Within r²SCAN, bcc Sb (under an applied pressure of 2 GPa) is found to have a calculated bandgap of 0.00 eV. As measured, Sb (amorphous) at ambient pressure has a band gap of 0.1 eV.
Within WC, BaPd$_{2}$As$_{2}$ (C2/m, monoclinic) (under an applied pressure of 3 GPa) is found to have a calculated bandgap of 0.00 eV. In the lab, BaPd2As2 (P4/mmm) at ambient pressure shows a band gap of 0 eV (a metal, no gap).
Fe2IrZn (Cmmm) (spins 120° spiral) was studied in LDA, where its calculated bandgap equals 0.00 eV.
Within optB88-vdW, MgBi2O4 (C2/m) (at 3 GPa) is found to have a calculated bandgap of 1.74 eV.
Within HSE06, W$_{2}$MoPt (R$\bar{3}$m, rhombohedral) is found to have a calculated bandgap of 0.00 eV.
ordered Sn$_{0.625}$Si$_{0.375}$ (P$\bar{4}$m2, tetragonal) (sheared by +3.38% between the [110] and [001] axes) was studied in revTPSS, where its calculated bandgap equals 0.00 eV.
YScH2ClI3 (P3m1) was studied in HSE06+D3, where its calculated bandgap equals 3.03 eV.
Within r²SCAN, Hf5MoCo4 (P4/mmm) is found to have a calculated bandgap of 0.00 eV.